DFT results

Crystal & Symmetry & Case & Theory & Remark & Result & experiment \\
\hline
PbSi7C4Ge4 & P3m1 & - & PBEsol & doubtful & length of lattice vector c 26.91 Å & - \\
In3Cd2RhCe & P-4m2, no. 115 & (100)-plane biaxial strain: +3% & PBEsol & - & length of lattice vector c 7.659 Å; ρ 8.260 g/cm^3; average nearest-neighbor distance ⟨dNN⟩ 2.873 Å; shortest bond length from Rh to its first coordination sphere 2.683 Å; longest Rh bond length in the first coordination shell 2.819 Å; relative change in the (100) interplanar spacing -2.161 % & - \\
C16 NiZr2 & - & -4.5% [100] uniaxial strain & PBE & - & length of lattice vector c 5.300 Å; ρ 7.266 g/cm^3; average nearest-neighbor distance ⟨dNN⟩ 2.687 Å; shortest bond length from Zr to its first coordination sphere 2.705 Å; longest Zr bond length in the first coordination shell 3.516 Å; strain averaged over the two transverse directions 2.114 % & unstrained NiZr2 (I4/mcm): density = 7.234 g/cm³ (single crystal, 293 K); unstrained NiZr2 (I4/mcm): a = 6.509, c = 5.259 Å (303 K, powder XRD) \\
Bi4Mn2CaBa & P4mm, no. 99 & (100)-plane biaxial strain: +2% & PBEsol & not the ground state & length of lattice vector c 11.22 Å; ρ 8.014 g/cm^3; average nearest-neighbor distance ⟨dNN⟩ 3.064 Å; shortest bond length from Ca to its first coordination sphere 3.377 Å; longest Ca bond length in the first coordination shell 3.533 Å; relative change in the (100) interplanar spacing -1.577 % & - \\
FeSb & P63/mmc & no spin & PBEsol & doubtful & length of lattice vector c 4.929 Å & FeSb (NiAs type, P63/mmc): a = 4.06, c = 5.13 Å \\
tantalum monophosphide (TaP) & I4_1md, no. 109 & -3% [100] uniaxial strain & PBEsol & - & length of lattice vector c 11.40 Å; ρ 11.46 g/cm^3; average nearest-neighbor distance ⟨dNN⟩ 2.505 Å; shortest bond length from Ta to its first coordination sphere 2.499 Å; longest Ta bond length in the first coordination shell 2.519 Å; strain averaged over the two transverse directions 1.060 % & unstrained TaP (I41md): density = 11.1 g/cm³; unstrained TaP (NbAs type, I41md): a = 3.319, c = 11.341 Å \\
GeSi4 & R3m, no. 160 & (10-10)-plane biaxial strain: +2% & PBEsol & - & length of lattice vector c 48.35 Å; ρ 2.906 g/cm^3; average nearest-neighbor distance ⟨dNN⟩ 2.377 Å; shortest bond length from Ge to its first coordination sphere 2.389 Å; longest Ge bond length in the first coordination shell 2.438 Å; relative change in the (10-10) interplanar spacing -1.003 % & - \\
monostrontium ruthenate (SrRuO3) & I4/mcm, no. 140 & +1.2% [100] uniaxial strain & PBEsol & - & length of lattice vector c 7.886 Å; ρ 6.569 g/cm^3; average nearest-neighbor distance ⟨dNN⟩ 2.087 Å; shortest bond length from Ru to its first coordination sphere 1.972 Å; longest Ru bond length in the first coordination shell 1.980 Å; strain averaged over the two transverse directions -0.384 % & unstrained SrRuO3 (orthorhombic perovskite, Pnma): density = 6518 kg/m³ \\
TlPd5As & P4/mmm, no. 123 & -1% [100] uniaxial strain & r²SCAN & - & length of lattice vector c 7.134 Å; ρ 11.64 g/cm^3; average nearest-neighbor distance ⟨dNN⟩ 2.596 Å; shortest bond length from Pd to its first coordination sphere 2.487 Å; longest Pd bond length in the first coordination shell 2.918 Å; strain averaged over the two transverse directions 0.418 % & unstrained TlPd5As (P4/mmm): a = 4.001, c = 7.043 Å (powder XRD) \\
copper(I) gallium oxide (CuGaO2) & R3m, no. 160 & (10-10)-plane biaxial strain: -1.2% & LDA & - & length of lattice vector c 15.16 Å; ρ 6.078 g/cm^3; average nearest-neighbor distance ⟨dNN⟩ 1.871 Å; shortest bond length from Ga to its first coordination sphere 1.824 Å; longest Ga bond length in the first coordination shell 1.937 Å & unstrained CuGaO2 (R-3m): density = 6.034 g/cm³ (X-ray) \\
Ga2AlLi2As & P3m1, no. 156 & (10-10)-plane biaxial strain: -1.5% & PBEsol & - & length of lattice vector c 6.667 Å; ρ 4.008 g/cm^3; average nearest-neighbor distance ⟨dNN⟩ 2.634 Å; shortest bond length from Li to its first coordination sphere 2.759 Å; longest Li bond length in the first coordination shell 3.096 Å; relative change in the (10-10) interplanar spacing 1.403 % & - \\
Zn3CdSSe3 & R3m, no. 160 & +2% [1-100] uniaxial strain & r²SCAN & - & length of lattice vector c 9.879 Å; ρ 5.102 g/cm^3; average nearest-neighbor distance ⟨dNN⟩ 2.427 Å; shortest bond length from Zn to its first coordination sphere 2.372 Å; longest Zn bond length in the first coordination shell 2.481 Å; strain averaged over the two transverse directions -0.605 % & - \\